formula, symmetry, system, experiment, method, volume [Å³/atom]
SrIr2In9, P6/mmm, -, -, r2SCAN, 24.5
Ba2SrCu3As3, R32, -0.5% uniaxial strain along [11-20], -, r2SCAN, 24.1
ScHfPb, No. 129, -, -, r2SCAN, 23.9
C6H8N2, No. 14, at 4.5 GPa, "C6H8N2 (P21/c) at ambient pressure: volume = 9.28 Å³/atom (183 K, diffraction)", r2SCAN+D3(BJ), 7.1
ScBiO4, No. 65, -, -, BLYP, 14.2
CoNiZnO4, No. 74, at 10 GPa, -, PET-OMat-S (machine-learned potential), 9.5
CuGe2As3, No. 9, at 1 GPa, -, PBEsol, 21.7
CeAg3As2, No. 164, -, -, rMS-RPBEl, 20.4
altaite (PbTe), -, -, "volume = 33.36 Å³/atom (120 K, diffraction)", r2SCAN, 34.9
oxammite (C2H10N2O5), -, +1.6% biaxial strain in the (100) plane, unstrained C2H10N2O5 (P21212): volume = 8.27 Å³/atom (diffraction), rVV10, 8.2
C9H6CrO3, No. 11, at 3 GPa, "C9H6CrO3 (P21/m) at ambient pressure: volume = 11.10 Å³/atom (100 K, diffraction)", rVV10, 9.4
Cd3SnF2, No. 63, at 1 GPa, -, PBEsol, 19.1
Al3BP4, No. 38, -, -, HSE06, 18.1
PtNi3Se6, R3, -, -, PBEsol, 17.6
PtAl4Ge, No. 123, -, -, HSE06, 17.8
CsRb2ReO4, No. 82, -, -, LDA, 20.3
ScCo2Al5, No. 139, -, -, PET-OMat-S (machine-learned potential), 14.6
CrPt6Sn, No. 123, -, -, rVV10, 16.5
Zr2PdCu, No. 123, +2% uniaxial strain along [110], -, BEEF-vdW, 18.4
RhNi3Cu4, I4/mmm, -, -, PBEsol, 11.3
NaBaPbNbO6, F-43m, -, -, TPSS, 14.5
α-CF4, No. 15, at 0.5 GPa, CF4 (C2/c) at ambient pressure: volume = 13.28 Å³/atom (diffraction), HSE06+D3, 12.5
ordered PdS0.5Se0.5, No. 115, -, -, GAM, 21.8
RhCd3Cu4, No. 139, -, -, r2SCAN, 14.9
HgGe2SnS4, Cmmm, -, -, r2SCAN, 21.3
Ta2AlC MAX phase, No. 194, at 15 GPa, -, r2SCAN+SOC, 13.4
YPt7, No. 225, -, -, PET-OMAD-S (machine-learned potential), 15.8
NiAu, No. 221, -, -, LDA, 13.2
P2WO6, C2/m, -, -, PET-MAD-S 1.6 (machine-learned potential), 14.8
Ge2HfCl7F, No. 8, -, -, r2SCAN+rVV10, 25.3
CoPt3GeSi3, No. 6, -, -, PET-OMat-S (machine-learned potential), 14.8
Li8Sn, No. 139, -, -, LDA, 18.0